Calculated properties

## Sb3Ga3Se6TeS2, sheet
DFT-PBEsol results
theoretical band-gap energy: 0.39 eV

## Sc5InN6 (space group C2/m), (100) face, 6.8 Å film
WC results
remark: doubtful: it includes the strain energy of another functional's geometry
γ_surf: 1.37 J/m²

## A15 Ti3Au, Li_Au, 1 in 8
optB86b-vdW results
near-Fermi-level density of states (DOS, window half-width ≈ 0.4 eV): 1.206 states/eV per atom

## Cd2SeS (space group P-4m2)
DFT-PBEsol results
ω_max(Γ) of the simulation cell: 270.1 cm⁻¹
enthalpy of mixing ΔH_mix from the F-43m end members CdSe and CdS: 5.772 meV atom⁻¹

## In2GaAlO6 (space group R3), Li_i^{0}, 40-atom cell, from the pure elements
PBE+D3 results
remark: doubtful: it includes the strain energy of another functional's geometry
defect formation energy: 0.15 eV

## Al2Ti (space group Fm-3m), (111) face, 10.7 Å film
vdW-DF-cx results
remark: doubtful: the cells may differ in a second way, such as a distortion that only some of them made, so their differences needn't come from the stated change
work function φ: 2.90 eV

## Sr3Zn4Sb4 (space group C2/m), Va_Sr^{0} (17-fold site), 33-atom cell
DFT-r2SCAN results
near-Fermi-level density of states (DOS, window half-width ≈ 0.4 eV): 0.311 states/eV per atom

## MnPS3 (space group C2/m), V substituting for Mn, 1 in 6
DFT (LDA) results
theoretical largest energy gap near the Fermi level: 0.683 eV
theoretical energy gap between occupied and unoccupied states: 0.683 eV
experimental value: undoped MnPS3 (C2/m): optical gap = 2.94 eV (with localised transitions between d levels at lower energies, at 5 K)

## bcc Ta, Ta_i^{0}, 32-atom cell
DFT-r2SCAN results
maximum displacement of a host atom from its unrelaxed position: 0.596 Å

## rock-salt NaBr
PET-MAD-S 1.6+D3(BJ) (machine-learned potential) results
formation enthalpy: -1.98 eV per atom
experimental value: formation enthalpy = -86 kcal/mol (298 K)

## B6P (space group R-3m), B_i^{0}, 28-atom cell, P-rich
DFT-r2SCAN results
defect formation energy: 5.67 eV

## SiGe (space group P-3m1), Ga_Si (next to 4 Si), under -1.2% of biaxial strain in the (0001) plane, 6.25% Ga
DFT-PBEsol results
theoretical energy gap between occupied and unoccupied states: 0.000 eV

## SnGeSSe (space group R3m), (11-20) surface, 6.0 Å film
DFT-r2SCAN results
E_vac − E_CBM: 4.14 eV

## Li3FeN2 (space group C2/c), Cu substituting for Li (next to 2 Fe, 4 Li and 4 N), 1 in 12
DFT-PBE results
near-Fermi-level density of states (DOS, window half-width ≈ 0.4 eV): 0.378 states/eV per atom
spin polarisation near the Fermi level: -34.39 %
net spin magnetic moment per cell: 3.807 Bohr magnetons
highest spin moment of any atom: 1.012 Bohr magnetons

## KBiS2, (11-20) film, about 10 Å thick, with Na for the outermost K
WC results
E_vac − E_CBM: 3.61 eV

## Cs4NBr (space group P-43m)
DFT-r2SCAN results
mean atomic volume: 69.2 Å^3/atom